First-principles data

Task: estimate the r²SCAN+D3(BJ) result for Hf₃S₂Se₂Te₂ in #156 (+5.4% shear, axes [11̄00] and [0001]).
Answer: average nearest-neighbour interatomic distance 2.651 Å, shortest center-to-vertex distance in the Hf coordination polyhedron 2.529 Å and distance from Hf to its farthest first-shell neighbor 2.871 Å

Q: What does optPBE-vdW give for Ti₄AlN₃ MAX phase (+3% (101̄0) biaxial strain, out-of-plane dimension fixed)?
A: The elastic strain energy is 27.45 meV/atom and the mean in-plane stress (negative in compression) is 12.09 GPa.

Q: What does SOGGA give for In₂Al₄As₅P in #156 (remark: without LO-TO splitting)?
A: The ω_max(Γ) is 427 cm⁻¹.

Task: estimate the PET-OMAD-S (machine-learned potential) result for Pb₃MgSe₄ in #166.
Answer: volume per atom 26.3 Å³ per atom

Task: estimate the vdW-DF3-opt1 result for Al₅N₂P₂Bi in #119 (remark: doubtful).
Answer: mean density of states in a window of roughly ±0.2 eV centred on E_F 0.275 states/eV per atom

Q: What does r²SCAN+D3(BJ) give for AsOF in #9?
A: The effective mass of electrons is 0.88 m_0.

Task: estimate the r2SCAN meta-GGA result for cubic antiperovskite Sr₃SiO in #221.
Answer: volume per atom 25.6 Å³ per atom
As measured, Sr3SiO (Pnma) has a volume of 25.54 Å³/atom (diffraction).

Task: estimate the PET-OMat-S (machine-learned potential) result for YNi₄Cd in #216 (ε_biax = +1% in the (001) plane).
Answer: volume per atom 14.6 Å³ per atom

Q: What does r2SCAN meta-GGA give for PtCu in #5 (ε_biax = -1.2% in the (100) plane)?
A: The a is 9.410 Å, the unit-cell edge length b is 5.320 Å, the c lattice constant is 4.546 Å, the density is 15.97 g cm⁻³, the average nearest-neighbour interatomic distance is 2.602 Å and the shortest center-to-vertex distance in the Cu coordination polyhedron is 2.590 Å.
Measurements on unstrained PtCu (hongshiite, R-3m) find a density of 15.75 g/cm³.

Q: What does MGGAC give for C₁₇H₂₂O₅S in #1 (remark: doubtful)?
A: The direction-averaged hole mass m_h (harmonic mean) is 7.999 m_0.

Q: What does vdW-DF-cx give for CaLa₂IrO₆ in #148?
A: The calculated electronic band gap is 0.00 eV.

Task: estimate the MS1 result for BiSbO₂Se in #65 (ε_biax = -0.75% in the (001) plane).
Answer: calculated electronic band gap 0.00 eV

Task: estimate the HSE06+D3 result for Ga₆Al₂Se₅S₃ in #156 (ε_biax = +1.5% in the (0001) plane).
Answer: volume per atom 24.5 Å³ per atom

Task: estimate the DFT (PBEsol) result for Mg6MnAs2 in P3.
Answer: density 3.237 g cm⁻³, average nearest-neighbour interatomic distance 2.731 Å, a 7.064 Å and c lattice constant 8.323 Å

Task: estimate the DFT (PBEsol) result for CaMg₂As₂O₈ in #148.
Answer: calculated electronic band gap 3.15 eV

Q: What does r2SCAN meta-GGA give for TaTiSi in #189 (using the TaMoSi cell parameters)?
A: The average nearest-neighbour interatomic distance is 2.555 Å and the Ti-site bond length averaged over the 4 nearest neighbours is 2.522 Å.